Simulation summary

calcium oxide (-2.4% uniaxial deformation along [110]) was studied in PET-OMAD-S (machine-learned potential), where its volume per atom equals 13 Å³ per atom. As measured, unstrained CaO (Fm-3m) has a volume of 13.94 Å³/atom (298 K, diffraction).
MoLa6O12 (R-3, No. 148) was studied in evGW0@r²SCAN, where its theoretical direct band gap equals 4.508 eV.
Within r²SCAN+D4, Cd6Na3Rb3AsP5 (P31m, No. 157) is found to have a theoretical band gap Eg of 0.6 eV.
Within r²SCAN+D3(BJ), C8H7SbTe2 (P21, No. 4) (under biaxial strain of -0.5% in the (001) plane) is found to have a volume per atom of 14 Å³ per atom.
Cu4NiU (F-43m, No. 216) was studied in MACE-MPA-0 (machine-learned potential), where its longitudinal sound velocity vl (polycrystalline) equals 4.285 km/s, its polycrystalline shear wave velocity equals 2.186 km/s and its θD from the mean sound velocity equals 300.5 K.
Within HSE06+D3(BJ), C10H6B2F4N4 (C2/m, No. 12) (at 2 GPa) is found to have a theoretical band gap Eg of 4.9 eV.
Within DFT-PBEsol, SnBa3S4 (Pmm2, No. 25) is found to have a volume per atom of 30 Å³ per atom.
uranyl chloride (R-3m, No. 166) was studied in SevenNet-l3i5+D3(BJ) (machine-learned potential), where its lowest optical phonon frequency at Γ (imaginary shown as negative) equals 143.0 cm-1.
BeMgSi2P4 (I-4, No. 82) was studied in PET-OMat-S (machine-learned potential), where its lowest optical phonon frequency at Γ (imaginary shown as negative) equals 140.8 cm-1.
Within DFT-HSE06, CdBa2P2 (Cmc21, No. 36) is found to have a theoretical direct band gap of 1.387 eV.
Within DFT-r2SCAN, LaTiO3 (Imma) (on the lattice of LaGaO3) is found to have a bulk modulus K of 226 GPa.
C12H16Cl2AuN4O2 (P-1) was studied in rVV10, where its volume per atom equals 10 Å³ per atom.
Sr3N2 (C2/m) (-1.5% uniaxial strain along [100]) was studied in DFT-HSE06, where its theoretical direct band gap equals 1.706 eV.
Within DFT (LDA), ScBiOS2 (P4/nmm, No. 129) (remark: doubtful: it includes the strain energy of another functional's geometry) is found to have a formation enthalpy of -1.6 eV/atom.
CdPb4Te5 (C2/m, No. 12) was studied in MACE-MPA-0 (machine-learned potential), where its formation enthalpy equals -0.4 eV/atom.
Within r²SCAN+SOC, Ti3SbO2 (P-3m1, No. 164) (at 6 GPa) is found to have an average DOS within approximately ±0.2 eV of the Fermi level of 0.769 states/eV per atom.